Calculated properties

- CsMgScSe3 (space group Cmcm): r2SCAN+rVV10 V/N 28.8 Å³/atom
- KNiCrF6 (space group F-43m, No. 216): r2SCAN+U+rVV10 V/N 13.2 Å³/atom
- ScCr2Te4 (space group C2/m): PBE V/N 26.5 Å³/atom
- NaMn2Cd2P3 (space group R3m, No. 160): r2SCAN+rVV10 V/N 20.6 Å³/atom
- WTeO5 (space group P21, No. 4): r2SCAN V/N 15.6 Å³/atom
- Ti5Mo2C3N4 (space group R-3m, No. 166): r2SCAN V/N 9.8 Å³/atom
- TlCaHfF7 (space group Cmcm, No. 63): r2SCAN0 V/N 16.1 Å³/atom
- spinel HgCr2Se4: r2SCAN V/N 22.7 Å³/atom
- Cs3CrMoF9 (space group R3m, No. 160): PBE V/N 20.4 Å³/atom
- LiAgTe2F10 (space group P-1, No. 2): r2SCAN+D4 V/N 14.1 Å³/atom
- UHfTa2C4 (space group P63/mmc, No. 194): r2SCAN V/N 12.3 Å³/atom
- Ba3Ni2TaO9 (space group Cm, No. 8): r2SCAN+U V/N 13.7 Å³/atom
- KTaF6 (space group P312, No. 149): r2SCAN0 V/N 19.0 Å³/atom
- K2NiF4-type Rb2ZnF4: r2SCAN V/N 16.7 Å³/atom
- pyrite-type CdS2: PBE V/N 21.9 Å³/atom
- CsLaI3 (space group P63/mmc, No. 194): r2SCAN+rVV10 V/N 46.6 Å³/atom
- Co3Mn7O16 (space group Pm): r2SCAN+U V/N 10.2 Å³/atom
- Sr3Ag2H9 (space group P-3m1, No. 164): PBEsol V/N 12.1 Å³/atom
- TiV2O3 (space group P4/mmm, No. 123): r2SCAN V/N 10.4 Å³/atom
- Ca2CoFeO6 (space group P21/c): r2SCAN+U V/N 10.6 Å³/atom
- Cs2NaBr3 (space group Pmmm, No. 47): r2SCAN+rVV10 V/N 37.7 Å³/atom
- MnAu (space group P4/mmm, No. 123): PBE V/N 16.4 Å³/atom
- YPO4·H2O (space group P32): r2SCAN+rVV10 V/N 9.7 Å³/atom
- Ta4WReTe2 (space group P4mm, No. 99): r2SCAN+rVV10 V/N 19.6 Å³/atom
- ThNiAsN (space group P4/nmm, No. 129): r2SCAN V/N 17.2 Å³/atom
- Sr3LuNiO6 (space group R-3c, No. 167): r2SCAN V/N 13.7 Å³/atom
- Sr2CrRuO6 (space group P4/mbm, No. 127): r2SCAN V/N 11.7 Å³/atom
- delafossite CuInO2 (space group R-3m, No. 166): r2SCAN V/N 13.7 Å³/atom [experiment: volume = 13.60 Å³/atom (diffraction)]
- Ba2MnAs2 (space group Ibam, No. 72): r2SCAN V/N 31.0 Å³/atom
- Rb2LiFeF6 (space group P4/mmm, No. 123): r2SCAN+U V/N 14.6 Å³/atom [experiment: Rb2LiFeF6 (R-3m): volume = 14.37 Å³/atom (diffraction)]
- CaCu3Ge4O12 (space group Im-3, No. 204): r2SCAN V/N 9.4 Å³/atom
- Ta2B2Sb (space group P4/mbm, No. 127): PBE V/N 13.4 Å³/atom